Calculated properties

Crystal & Symmetry & Case & observed & Functional & Result \\
\hline
ordered W$_{0.25}$Mo$_{0.75}$S$_{2}$ & Pmm2 & neutral vacant S site (site 1 of 4), 24-atom cell & - & PBE0@PBE & calculated widest gap near the Fermi level 1.406 eV; calculated gap between filled and empty levels 1.406 eV \\
matlockite-type SrFBr & P4/nmm & (100) surface, 6.3 Å film & - & PBEsol & mean distance to the nearest neighbour 2.653 Å; distance between the film's outermost nuclei 4.348 Å; shortest distance between two atoms 2.345 Å \\
CrB2 & - & (11-20) film, about 7 Å thick, with V for the outermost Cr & - & PBEsol & work function 5.3 eV \\
lanthanum copper antimonide (LaCuSb$_{2}$) & P4/nmm & (100) surface, 6.6 Å film & - & r2SCAN & work function 4.1 eV \\
Hf$_{3}$C$_{2}$N & Immm & - & - & PET-OMAD-S (machine-learned potential) & volume 12 Å³/atom \\
α-gallium oxide & - & (0001) surface, 4.5 Å film & - & PBEsol & surface energy 1.2 J/m2 \\
Hg$_{6}$Si$_{2}$O$_{7}$ & C2/m & Cd on the Hg site (site 2 of 2), 8.33% Cd & - & PBEsol & lattice constant a 11.90 Å; lattice constant b 7.382 Å; lattice constant c 6.130 Å; mean distance from the doped site to its nearest neighbour 2.121 Å; change in volume per atom -0.858 % \\
monoclinic cobalt monogermanide & C2/m & (100) surface, 17.4 Å film & bulk CoGe (P213): band gap = 0 eV (metallic, no gap) & BLYP & calculated band gap 0.0 eV \\